Computed values

When a (010)-oriented MgSiP₂ surface (Pna2₁) (film 8.1 angstroms in thickness) is calculated with HSE, the computed direct band gap is 2.412 eV. As measured, bulk MgSiP2 (chalcopyrite, I-42d) has a band gap of 2.34 eV (UV-vis-NIR transmittance).
When TiVO₄ (P4̄2₁m) is calculated with GGA-PBEsol, the volume is 10.0 A^3/atom.
We ran GGA-PBEsol on a (112̄0)-oriented Sn₂GeSeTe₂ surface (P3m1) (film 4.3 angstroms in thickness) and found that its ionization energy is 4.64 eV.
We ran GGA-PBEsol on a neutral vacancy on the zinc sublattice (V_{Zn}) in MgZn₂O₃ (P3̄m1) (biaxially strained by +3% in the (0001) plane ({111} in cubic notation), cell of 24 atoms) and found that its average outward relaxation of the first-neighbor shell around the defect is 0.134 Å and its largest displacement of a host atom is 0.150 Å.
When a (001)-oriented Nb₄AlTe₈ surface (F4̄3m) (film 16.9 angstroms in thickness) is calculated with GGA-PBE, the N(E) within ~0.2 eV of EF is 0.528 states/eV per atom.
We ran PET-MAD-S 1.6 (machine-learned potential) on InAlSe3 (R32) and found that its incompressibility is 74 GPa.
We ran GGA-PBEsol on AgTePS (Cc) and found that its Voigt–Reuss–Hill shear modulus is 12.82 GPa and its E_VRH is 32.63 GPa.
We ran GGA-PBEsol on a (100)-oriented WTiSi₂ surface (Imm2) (film 9.3 angstroms in thickness) and found that its surface formation energy is 2.38 J m-2.